First-principles data

Q: What does PBE0 give for Cd2GaTaP4 [Pmm2, No. 25]?
A: The theoretical band gap is 1.4 eV.

Q: What does GGA-PBEsol give for ordered In0.5Al0.5P [P3m1, No. 156]?
A: The theoretical smallest direct gap is 1.360 eV.
Experiment gives In0.5Al0.5P (alloy, F-43m) a smallest direct gap of 2.69 eV (film, 5 K).

Task: estimate the rev-vdW-DF2 result for B3N2As [P-6m2] (remark: doubtful: the gap is so narrow that the bands may be crossed or inverted).
Answer: theoretical band gap 0.1 eV

Q: What does GGA-PBE give for rhombohedral BaTiO3 [R3m] (-3.6% uniaxial strain along [1-100], other dimensions held)?
A: The theoretical smallest direct gap is 2.714 eV.
Measurements on unstrained BaTiO3 (tetragonal, P4mm) find a smallest direct gap of 3.13 eV (single crystal, 298 K, from k^2 extrapolation, optical absorption edge).

Q: What does GGA-PBEsol give for GaAlAsSb [R3m] (+1.5% shear strain between [1-100] and [11-20])?
A: The lowest optical phonon at the zone centre (negative if imaginary) is 51.91 cm⁻¹.

Task: estimate the GGA-PBE result for LaYO3 [P3m1].
Answer: volume 15 Å³/atom

Task: estimate the r²SCAN+D3(BJ) result for Al3P2As [Imm2, No. 44].
Answer: theoretical band gap 1.8 eV

Q: What does GGA-PBE give for ordered MgS0.5Se0.5 [P3m1, No. 156]?
A: The volume is 25 Å³/atom.

Task: estimate the GGA-PBEsol result for SiO2 [P6222] (+1.5% biaxial strain in the (11-20) plane).
Answer: energy relative to the unstrained cell 3.587 meV/atom and mean in-plane stress, positive in tension 3.113 GPa

Q: What does GGA-PBE give for ceria (CeO2)?
A: The lattice constant a is 5.470 Å, the density is 6.984 g/cm³ and the mean distance to the nearest neighbour is 2.369 Å.
In the lab, it shows a = 5.41 Å (fluorite, X-ray diffraction) and a density of 7.13 g/cm³ (cubic, polycrystal, 294 K).

Q: What does CHGNet 0.3.0 (machine-learned potential) give for Nb2O5 [Pmmn, No. 59] (+2% uniaxial strain along [001]) (remark: without LO-TO splitting)?
A: The highest zone-center phonon is 866 cm-1.
In the lab, unstrained Nb2O5 (H, P2/m) shows a highest zone-centre phonon of 995 cm⁻¹ (298 K).

Task: estimate the MACE-MPA-0 (machine-learned potential) result for ordered Mg0.5Zn0.5SnO2 [Pm, No. 6].
Answer: formation energy -1.6 eV/atom